Computed values

GW (G₀W₀@r2SCAN) gives Cs1 H1 Sn1 [Ama2] a theoretical band gap of 1.47 eV.
As measured, GeTe (R3m) at ambient pressure has an optical gap of 0.8 eV (crystalline, approximate absorption edge, probably Burstein-shifted above the true gap). BLYP gives alpha-GeTe [R3m] (at 0.5 GPa) a theoretical band gap of 0.60 eV.
GW (G₀W₀@r2SCAN) predicts that Al4 C2 S1 Se1 [I-4] (+3.6% [100]/[001] shear strain) has a theoretical band gap of 2.37 eV.
HSE06 gives 2H-AuAlO2 a theoretical band gap of 1.81 eV.
MN12-SX gives Hg2SeTe [Pmn21] (on the lattice of Cd2SeTe) a theoretical band gap of 0.00 eV.
HSE06 gives Al2 Au1 Ba2 [R-3m] a theoretical band gap of 0.00 eV.
HSE12 predicts that LaZn4 [I4/mmm] has a theoretical band gap of 0.00 eV.
PBEsol predicts that Au1 Ni1 Sr1 Zn1 [R3m] (same cell size and shape as SrNiCuZn) has a theoretical band gap of 0.00 eV.
In the lab, As2Se3 (P21/c) shows an optical gap of 2.0 eV (monoclinic, single crystal, 10 K, direct-transition fit to absorption edge). HSE12 predicts that monoclinic As2Se3 [P21/c] has a theoretical band gap of 2.32 eV.
HSE06 gives Cs2 F6 Rb1 Sb1 [R3] a theoretical band gap of 5.82 eV.
In experiments on Ir1 Sn2 (Fm-3m), the band gap is 0 eV (a metal, no gap). HSE12 predicts that Ir1 Sn2 [I4/mcm] has a theoretical band gap of 0.00 eV.
HSE12+SOC predicts that N3 Nb2 Ti1 [P63mc] has a theoretical band gap of 0.00 eV.
HSE06 gives As1 F3 O4 Sn3 [R3] a theoretical band gap of 4.64 eV.
LDA gives DyPdBi [F-43m] (remark: not the ground state) a theoretical band gap of 0.00 eV.
r2SCAN+SOC predicts that AgHg2GaS4 [I-42m] (-1% biaxial strain in the (001) plane) has a theoretical band gap of 0.53 eV.
HSE06 gives Ga4 In2 P5 Sb1 [Cm] a theoretical band gap of 0.56 eV.
Experiment gives Y2S3 (monoclinic, P21/m) a band gap of 2.58 eV. DD-r2SCANH predicts that Y2S3 [R-3c] has a theoretical band gap of 3.99 eV.
HSEsol+SOC predicts that Pt1 W1 [Pmma] has a theoretical band gap of 0.00 eV.
HISS gives Al2 Fe1 Rh3 [P4/mmm] (-3% uniaxial strain parallel to [100]) a theoretical band gap of 0.00 eV.
HSE06+D3(BJ) predicts that TiPt2Se4Te2 [P-3m1] (+2% uniaxial strain along [11-20]) has a theoretical band gap of 0.00 eV.
In the lab, unstrained RuAl2 (Fddd) shows a band gap of 0.3 eV (polycrystal, 95% dense, Arrhenius fit of resistivity above 500 K). HSEsol predicts that TiSi2-type RuAl2 (ε_biax = +1% in the (100) plane) has a theoretical band gap of 0.51 eV.
r2SCAN0 gives C1 Ge1 Si2 [I-42d] (ε_biax = -1.5% in the (001) plane) a theoretical band gap of 2.10 eV.
rVV10 predicts that ZrSn2S3Se3 [P3m1] (+0.75% uniaxial strain along [11-20]) has a theoretical band gap of 0.47 eV.
HSE06 gives half-Heusler NbCoGe a theoretical band gap of 1.65 eV.